Simulation summary

AgCo [R-3m, no. 166], Mn(Co) center, 1 of 16 replaced; PBEsol; substitution energy -0.36 eV
C3Si4Sn3 [P1, no. 1], B(C) center (site 3 of 3), 1 of 9 replaced; HSE06; density of states within about 0.4 eV of the Fermi level 0.090 states/eV per atom
Cu2ScSi(0 0 1) surface [Cmcm, no. 63], 12.6 Å thick; HSE06; density of states within about 0.2 eV of the Fermi level 0.199 states/eV per atom
LaGaOS2 [Pbcm], As substituting for O, 1 in 8; r2SCAN; calculated widest gap near the Fermi level 1.445 eV; calculated gap between filled and empty levels 0.630 eV [experiment: undoped LaGaOS2 (Pbcm): band gap = 3.0 eV (diffuse reflectance)]
BaITe [Immm, no. 71]; PBEsol; volume 41.8 Å³ per atom
MgAg2Cu [Fm-3m], (110) surface, 11.1 Å film; rev-vdW-DF2; density of states within about 0.2 eV of the Fermi level 0.325 states/eV per atom
Ni5Rh4(1 0 0) surface [I4/mmm, no. 139], 3.9 Å thick; PBEsol; calculated band gap 0.00 eV
Ge2PdY(0 1 0) surface [P21/m, no. 11], 8.5 Å thick; r2SCAN; work function 4.04 eV
Cd3Hg2ZnTe6 [P1], neutral F interstitial, 36-atom cell, from the pure elements; MS1 (remark: doubtful: it includes the strain energy of another functional's geometry); formation energy -1.87 eV
Zr12C6AsP2Se3 [P-62m]; BEEF-vdW; density of states within about 0.4 eV of the Fermi level 0.379 states/eV per atom
C3Ti3V [Cmcm, no. 63]; r2SCAN; volume 11.1 Å³ per atom
ZrSiO4 [I41/amd], Rh substituting for Si, 25% Rh; PBEsol; net spin moment of the cell 1 μB; largest spin moment on one atom 0.468 μB
Ba2LaO6Ru [R-3, no. 148], Cl(O) center, 1 of 18 replaced; r2SCAN (remark: not the ground state); lattice constant a 6.147 Å; lattice constant c 14.96 Å; mean distance from the doped site to its nearest neighbour 2.420 Å; change in volume per atom 3.345 %
Ir2CoPt [R3m], neutral Ir vacancy (next to 9 Ir and 3 Pt), 36-atom cell, from the pure elements; HSE06 (remark: doubtful: it includes the strain energy of another functional's geometry); formation energy 1.34 eV
CuNi2Zr(1 0 0) surface [I4/mmm, no. 139], 5.7 Å thick; HSE03+SOC (remark: doubtful: it includes the strain energy of another functional's geometry); surface energy 2.06 J/m²
Y3Sc2GaN6 [Cm], P substituting for N (next to 2 Ga, 3 Sc and 1 Y), 1 in 18; r2SCAN; lattice constant a 14.99 Å; lattice constant b 3.349 Å; lattice constant c 6.642 Å; mean distance from the doped site to its 6 nearest neighbours 2.645 Å; change in volume per atom 2.546 %
PdTiZr [P4/nmm, no. 129], W(Zr) center, 1 of 8 replaced; r2SCAN; lattice constant a 3.080 Å; lattice constant c 11.18 Å; mean distance from the doped site to its 13 nearest neighbours 3.085 Å; change in volume per atom -1.855 %
CHf2N2Nb2 [Imm2, no. 44]; PBEsol; formation energy -1.18 eV per atom
Au2Nb5 [I4/mmm, no. 139], neutral O(i) center, 35-atom supercell, Nb-rich conditions; optB88-vdW (remark: doubtful: it includes the strain energy of another functional's geometry); formation energy -3.78 eV
NiCo2O4 [I41/amd]; PBEsol+DMFT; largest lasting moment of a d shell in the paramagnet 1.890 μB; largest instantaneous moment of a d shell 1.939 μB
Mo3ReS6Te2 [Pmm2, no. 25]; HSE06+D3(BJ); formation energy -0.75 eV per atom
Pb7S5SeTe [Imm2], neutral Pb vacancy (site 2 of 7), 28-atom cell, from the pure elements; PBEsol; formation energy 2.10 eV
ordered Ta0.5Nb0.5W0.5Mo1.5 [P21/m, no. 11]; PBEsol; elastic Debye temperature 389.7 K
CaZn2P2 [P-3m1], (10-11) surface, 12.3 Å film; vdW-DF2; electron affinity 4.00 eV